Calculated properties

According to DFT-PBEsol, InAl5N6 (space group Cm, No. 8) (+2.4% biaxial strain in (100), no Poisson relaxation) has an energy difference ΔE with respect to the unstrained lattice of 16.71 meV atom⁻¹ and a direction-averaged in-plane stress σip (positive for tension) of 9.660 GPa.
At the PET-OMat-S+D3(BJ) (machine-learned potential) level, ordered Cd0.5Hg0.5Te (space group P3m1, No. 156) shows a volume per atom of 34.9 A^3/atom.
According to DFT-PBE, RhCuAl4 (space group P4/mmm, No. 123) has a formation energy from the elements of -0.36 eV/atom.
According to DFT-PBEsol, beta-molybdenum monoboride (space group Cmcm, No. 63) has an electronic DOS in a window of about ±0.2 eV centered on the Fermi energy of 0.445 states/eV per atom, an average vF of 5.796 10⁵ m/s, a direction-averaged ωp of 6.795 eV and a product of resistivity and electron mean free path, averaged over directions of 7.089 10⁻¹⁶ Ω m².
At the PW91 level, simple cubic silicon shows a frequency of the highest optical mode at Γ in the computed cell of 235.4 cm⁻¹.
At the DFT-PBEsol level, FeCoMn2 (space group Fm-3m, No. 225) shows an electronic DOS in a window of about ±0.2 eV centered on the Fermi energy of 0.989 states/eV per atom, an average vF of 2.677 10⁵ m/s, a spin polarisation near the Fermi level of 76.03 %, a shear modulus (VRH average) of 106.3 GPa, a Young's modulus (Voigt–Reuss–Hill average) of 277.3 GPa and a single-crystal elastic constant C11 of 313.6 GPa.
At the DFT-PBE level, AlN (aluminum nitride) (+1% biaxial strain in (10-10), no Poisson relaxation) shows a mean nearest-neighbour distance of 1.911 Å, a minimum first-shell coordination distance d_min of Al of 1.911 Å and a distance from Al to its farthest first-shell neighbor of 1.928 Å.
At the DFT-PBEsol level, ScTaO4 (space group Cmmm) (remark: doubtful) shows an electron band mass of 0.82 mₑ.
According to DFT-PBE, AgNaO (space group P4/mmm, No. 123) has a density ρ of 4.995 g/cc, a mean nearest-neighbour distance of 2.187 Å, a unit-cell parameter a of 3.439 Å, a unit-cell parameter c of 4.129 Å and an average nearest-neighbor distance at the 4-coordinate Na site of 2.431 Å.
According to DFT-PBEsol, alpha-Sr2VO4 (space group I4/mmm, No. 139) has a net magnetic moment μ of 0.11 μB/atom.
According to revPBE, AuPSSe (space group R3m, No. 160) (pressurized to 3 GPa) has a volume per atom of 21.8 A^3/atom.
According to DFT-PBEsol, In6WO12 (space group R-3, No. 148) has a volume per atom of 12.3 A^3/atom. Experiment gives it a volume of 12.19 Å³/atom (diffraction).
At the MACE-MPA-0 (machine-learned potential) level, TaVN2 (space group P4/mmm) (remark: not the ground state) shows a formation energy from the elements of -1.00 eV/atom.
According to DFT (LDA), Y3ScO6 (space group R3, No. 146) (+1% biaxial strain in (10-10), no Poisson relaxation) has an electron band mass of 0.68 mₑ.
According to DFT-r2SCAN, ordered Cd0.6Zn0.4Se (space group R3m, No. 160) (under biaxial strain of +1% in the (11-20) plane) has an electron band mass of 0.10 mₑ.
According to DFT-PBEsol, a nanosheet of PtS2 (platinum disulfide) has an ionization energy of 6.34 eV.
According to vdW-DF-cx, WSSe (space group P-6m2, No. 187) (-3% biaxial strain in (0001), no Poisson relaxation) has an electron band mass of 0.39 mₑ.
At the MACE-MPA-0 (machine-learned potential) level, rhombohedral Fe2S3O12 (under biaxial strain of +1% in the (0001) plane) shows an energy difference ΔE with respect to the unstrained lattice of 0.599 meV atom⁻¹ and a direction-averaged in-plane stress σip (positive for tension) of 0.704 GPa.
According to PBE+D3, zinc-blende GaP (space group F-43m) (remark: without LO-TO splitting) has a highest-frequency Γ mode without LO–TO splitting of 352 cm⁻¹. When it is measured, the highest zone-centre phonon is 364.2 cm⁻¹ (far-infrared ellipsometry).
At the MACE-MPA-0 (machine-learned potential) level, CrTi2TaC4 (space group Cmmm, No. 65) shows a formation energy from the elements of -0.62 eV/atom.
At the DFT-PBE level, Mg (magnesium) (space group Im-3m, No. 229) shows an electronic DOS in a window of about ±0.2 eV centered on the Fermi energy of 0.430 states/eV per atom, an average vF of 11.33 10⁵ m/s, a single-crystal elastic constant C11 of 33.60 GPa, a single-crystal elastic constant C12 of 36.60 GPa and a single-crystal elastic constant C44 of 30.20 GPa.
According to DFT-r2SCAN, Ge3Sn3N8 (space group P-6) has a density ρ of 5.678 g/cc, a mean nearest-neighbour distance of 1.896 Å, a unit-cell parameter a of 8.444 Å, a unit-cell parameter c of 3.249 Å and an average nearest-neighbor distance at the 4-coordinate Sn site of 2.024 Å.
According to DFT-PBE, ZrO2 (space group Pbcn) has a theoretical direct gap Eg,dir of 4.235 eV. In experiments on ZrO2 (monoclinic, P21/c), the smallest direct gap is 5.3 eV (electron energy loss spectroscopy).
At the DFT-r2SCAN level, NiPt2 (space group Fm-3m, No. 225) shows an electronic DOS in a window of about ±0.2 eV centered on the Fermi energy of 0.670 states/eV per atom, an average vF of 3.312 10⁵ m/s, a spin polarisation near the Fermi level of -38.53 % and a maximum site-projected spin moment of 1.191 μ_B.
According to PBE+D2, LiBr (space group P63/mmc) has a theoretical E_gap of 5.17 eV. In experiments on LiBr (NaCl structure, Fm-3m), the band gap is 7.6 eV.
According to DFT-PBEsol, TaTiN2 (space group Imm2, No. 44) (under biaxial strain of +2% in the (010) plane) has an electronic DOS in a window of about ±0.2 eV centered on the Fermi energy of 0.709 states/eV per atom, an average vF of 2.368 10⁵ m/s, an energy difference ΔE with respect to the unstrained lattice of 17.95 meV atom⁻¹ and a direction-averaged in-plane stress σip (positive for tension) of 13.59 GPa.
According to AM05, anhydrite (calcium sulfate) (under biaxial strain of -2.4% in the (001) plane) has an electron band mass of 0.53 mₑ.
At the TPSS level, TiV2 (space group Fd-3m) shows a volume per atom of 14.6 A^3/atom.
At the Buckingham (force field) level, titanium dioxide(B) (space group C2/m, No. 12) (under uniaxial strain of +0.75% in the [010] direction) shows a volume per atom of 12.0 A^3/atom. In experiments on unstrained TiO2 (P42/mnm), the volume is 10.38 Å³/atom (diffraction).
At the SCAN level, Cu3PSb (space group Pmm2, No. 25) (remark: doubtful) shows an electronic DOS in a window of about ±0.2 eV centered on the Fermi energy of 0.334 states/eV per atom.
According to PET-MAD-S 1.6 (machine-learned potential), AlB2N3 (space group P6_3mc, No. 186) (under biaxial strain of +0.5% in the (0001) plane) has an energy difference ΔE with respect to the unstrained lattice of 0.821 meV atom⁻¹ and a direction-averaged in-plane stress σip (positive for tension) of 3.516 GPa.
At the DFT-PBEsol level, Na6Te2O8FCl (space group Fm-3m, No. 225) (remark: without LO-TO splitting) shows a highest-frequency Γ mode without LO–TO splitting of 808 cm⁻¹.